First-principles data

PBEsol run on CuCo₇Ta₄ (space group #12), -1% biaxial strain in the (100) plane finished: longest center-to-vertex distance in the Cu coordination polyhedron = 2.369 Å, out-of-plane strain normal to (100) = 0.745 %
r²SCAN run on FeBiO₃ (space group #161) (remark: not the ground state) finished: DOS within ~0.2 eV of E_F = 0.297 states/eV per atom, DOS spin polarization near E_F = -27.20 %, highest spin magnetic moment among all atomic sites = 4.012 μB; vs experiment: ordered moment = 3.9 μB (for Fe, give or take 0.2, including the spin that spreads onto neighbouring oxygen, at 5 K, by inelastic neutron scattering, on a single crystal)
PET-MAD-S 1.6 (machine-learned potential) run on Ga4AsSb3 (space group P-43m), on the lattice of Ga4PSb3 finished: bulk modulus = 60 GPa
PBEsol run on Ga₂In₂N₃As (space group #25), +0.5% biaxial strain in the (100) plane finished: E_strain = 0.491 meV/atom, average in-plane stress (σ_xx + σ_yy)/2 (tensile > 0) = 1.031 GPa